- ScInSb2Se6 [R3m]: DFT (LDA) volume 24.7 Å³/atom
- orthorhombic CaTiO3 [No. 62]: rigid-ion Morse (force field) volume 11.2 Å³/atom; vs lab value: volume = 11.18 Å³/atom (298 K, diffraction)
- tetragonal RbGaO2 [No. 122]: N12 volume 16.2 Å³/atom
- LuZrGe4 [Pm]: DFT-PBEsol (remark: doubtful: it relaxed to a cell whose proportions differ from the given one's by over 8%) volume 18.4 Å³/atom
- rhombohedral Sc2SeP [No. 166]: DFT (LDA) volume 18.4 Å³/atom
- cubic MnAl [No. 221], under biaxial strain of +1% in the (111) plane: DFT (LDA) volume 12.1 Å³/atom
- orthorhombic AsTaO4 [No. 36]: SevenNet-0+D3(BJ) (machine-learned potential) volume 13.0 Å³/atom
- monoclinic AgCNS, pressurized to 16 GPa: DFT-r2SCAN volume 13.3 Å³/atom; vs lab value: AgCNS (C2/c) at ambient pressure: volume = 17.71 Å³/atom (diffraction)
- Ag2MgGeSeTe3 [Cm]: DFT-r2SCAN volume 30.4 Å³/atom
- rhombohedral Ca2MgN6C6O6 [No. 148]: MACE-MPA-0 (machine-learned potential) volume 10.4 Å³/atom
- tetragonal YScIn2N4 [No. 111]: PET-OMat-S (machine-learned potential) volume 16.3 Å³/atom
- orthorhombic WMoSi [No. 59]: PET-MAD-S 1.6 (machine-learned potential) volume 14.8 Å³/atom